With rigid-ion Morse (force field), we obtain for magnesium zinc oxide (MgZnO2) (P-4m2) (+2% biaxial strain parallel to (001)) an E_strained − E_unstrained of 1.733 meV atom⁻¹ and a direction-averaged in-plane stress σ_ip (positive for tension) of 1.086 GPa. Calculations on NbCrSe2 (P-6m2) with RPBE (remark: not the ground state) yield a total magnetic moment per atom of 1.1 μB per atom. With AM05, we obtain for aluminum indium oxide (AlInO3) (R3c) a CBM effective mass of 0.29 m₀. Calculations on Mn2ZrPbO6 (R3) (on the lattice of Mn2ZrSnO6) with DFT (PBEsol) yield a largest single-site spin moment (m_max) of 4.173 Bohr magnetons. Calculations on HfTi3N2 (Pmn21) with DFT (PBEsol) yield a mean atomic volume of 13 Å³ per atom. Calculations on PbSi4C3Ge2 (R3m) with rev-vdW-DF2 yield a mass density of 5.452 g/cc, a ⟨d_NN⟩ of 2.115 Å, an a-axis length of 3.152 Å, a cell length c of 53.18 Å and a d_avg (Pb site to first-shell neighbours) of 2.415 Å. With DFT (r2SCAN), we obtain for indium arsenide (InAs) (Immm) a bulk modulus B of 71 GPa. Measurements on InAs (F-43m) find a bulk modulus of 58 GPa. Calculations on Gd3TiC (Pm-3m) with DFT (PBE) yield a N(E) within ~0.2 eV of E_F of 1.118 states/eV per atom, a spin polarization near the Fermi level of 16.20 % and a largest single-site spin moment (m_max) of 6.982 Bohr magnetons. Calculations on lithium tantalum selenide (LiTaSe3) (R-3c) with DFT (r2SCAN) yield a formation energy of -0.9 eV/atom. With PW91, we obtain for the La-Pt-In compound LaPtIn (P-62m) a N(E) within ~0.2 eV of E_F of 0.702 states/eV per atom. With MACE-MPA-0 (machine-learned potential), we obtain for LaLuO3 (C2/m) (+1.5% uniaxial strain along [010]) a mean atomic volume of 15 Å³ per atom. With DFT-LDA, we obtain for HgZnSSe (R3m) (uniaxial strain ε = -3.6% along [0001]) a mean atomic volume of 22 Å³ per atom.